compound	symmetry	method	bulk modulus [GPa]	observed
TiWCl6	P-31m	r2SCAN+U+rVV10	16	-
spinel Zr3N4	-	DFT (r2SCAN)	216	Zr3N4 (I-43d): bulk modulus 213 GPa (equation of state)